Benchmark for C6H5BrN2O (P21/c)

Volume. Measurements give 11.86 Å³/atom (293 K, diffraction). Calculations give 11.13 Å³/atom with r2SCAN+rVV10.